First-principles data

crystal & symmetry & case & method & remark & result & observed \\
\hline
Al2B4N3P3 & C222 & neutral N vacancy (next to 2 B), 48-atom cell, from the pure elements & revTPSS & doubtful: it includes the strain energy of another functional's geometry & defect formation energy 3.6 eV & - \\
BaBiHgRb(110) surface & F-43m & 8.9 Å film & MS-PBEl & - & ionization energy 2.7 eV & - \\
Zr3US4Se4 & Pm & - & MACE-MPA-0 (machine-learned potential) & - & volume 20 Å³/atom & - \\
Ir4NiRu4(110) surface & I4/mmm & 11.3 Å film & vdW-DF3-opt2 & - & work function 5.5 eV & - \\
Bi2ClS4Sc & C2/m & I_{S} (next to 1 Bi and 2 Sc), 1 in 12 & HSE & - & calculated widest gap near the Fermi level 2.038 eV; calculated gap between filled and empty levels 0.000 eV & - \\
BaSrCu2Si2 & P-3m1 & (11-20) surface, 6.1 Å film & LDA & - & density of states within about 0.2 eV of the Fermi level 0.651 states/eV per atom & - \\
Au(0001) surface & R-3m & 4.8 Å film & rev-vdW-DF2 & - & density of states within about 0.2 eV of the Fermi level 0.316 states/eV per atom & - \\
Ba2O6SrTa(010) surface & C2/m & 6.0 Å film & HISS & - & calculated band gap 0.0 eV & - \\
BaCoFeP2 & I-4m2 & - & PET-OMat-S (machine-learned potential) & without LO-TO splitting & top optical phonon 461 cm-1 & - \\
Al3Pt5 & Pbam & - & r²SCAN & - & lattice constant a 5.426 Å; lattice constant b 10.79 Å; lattice constant c 3.970 Å & a = 5.417, b = 10.704, c = 3.956 Å (Ge3Rh5 type, powder XRD with LaB6 standard, on the paper's own axes) \\
Au4Ge4LaNp & Cmmm & - & MACE-MPA-0 (machine-learned potential) & - & volume 21 Å³/atom & - \\
ordered Hf0.25Zr0.25Ti0.5O2 & P422 & - & r²SCAN & - & volume 10 Å³/atom & - \\
Ir6TaW & P4/mmm & neutral Ta_{Ir} (site 1 of 2), 32-atom cell, from the pure elements & PET-MAD-S 1.6 (machine-learned potential) & - & defect formation energy 0.5 eV & - \\
BC5Si4Ti10 & P2/m & - & r²SCAN & - & mean distance from C to its 6 nearest neighbours 2.138 Å; mean distance from B to its 6 nearest neighbours 2.162 Å & - \\
ordered Ba0.25Sr0.75O & Pm-3m & P_{O} (next to 6 Sr), 1 in 16 & r2SCAN+D4 & doubtful: differences from other cells or methods may come from unequal k-meshes, smearings or other settings & largest spin moment on one atom 0.554 μB & - \\
Au8Pd3 & C2/m & - & GGA-PBEsol & - & density of states within about 0.4 eV of the Fermi level 0.332 states/eV per atom & - \\
B2V3(100) surface & P4/mbm & 8.5 Å film & r²SCAN & - & density of states within about 0.2 eV of the Fermi level 0.626 states/eV per atom & - \\
ordered Cd0.875Zn0.125Se0.625Te0.375 & P3m1 & neutral V_{Te} (site 3 of 3), 48-atom cell & r2SCAN-L & - & calculated widest gap near the Fermi level 0.545 eV; calculated gap between filled and empty levels 0.545 eV & - \\
TiTaMnIr & F-43m & (110) surface, 8.7 Å film & GGA-PBEsol & - & surface energy 2.4 J/m2 & - \\
CrPt5P & P4/mmm & - & GGA-PBEsol & - & density of states within about 0.4 eV of the Fermi level 0.732 states/eV per atom; spin polarisation near the Fermi level 70.47 %; largest spin moment on one atom 3.023 μB & - \\
RuSeSn & P2_1/c & - & MS1 & - & density of states within about 0.4 eV of the Fermi level 0.705 states/eV per atom & - \\
Rb2ThSnS4 & P2/m & Cs substituting for Rb (site 2 of 2), 1 in 8 & r2SCAN+rVV10 & - & substitution energy 0.0 eV & - \\
Mg8Bi & I4/mmm & (100) surface, 9.7 Å film & MS-PBEl & - & density of states within about 0.2 eV of the Fermi level 0.448 states/eV per atom & - \\
CdGa2SrZn & C2 & - & PET-MAD-S 1.6 (machine-learned potential) & - & volume 22 Å³/atom & - \\